Task: estimate the r2SCAN result for Ba2ScC4 (I4/mmm, No. 139).
Answer: formation enthalpy 1.3 eV/atom

Q: What does r2SCAN+D3(BJ) give for TaSn3S2Se6 (P3m1) (at 4.5 GPa)?
A: The a-axis lattice constant is 3.646 angstrom, the c lattice constant is 23.05 angstrom, the ρ is 6.725 g/cm^3, the mean nearest-neighbor separation is 2.608 angstrom, the shortest bond length from Sn to its first coordination sphere is 2.560 angstrom and the longest center-to-vertex distance in the Sn coordination polyhedron is 2.653 angstrom.

Q: What does r2SCAN give for CoAs2O6 (P-31m)?
A: The magnetization M is 0.3 μB/atom.

Experiment gives CH7N7O4 (Pc) at ambient pressure a volume of 9.59 Å³/atom (293 K, diffraction).
Q: What does HSE06+D3(BJ) give for CH7N7O4 (Pc, No. 7) (at 1 GPa)?
A: The volume per atom is 9 Å3/atom.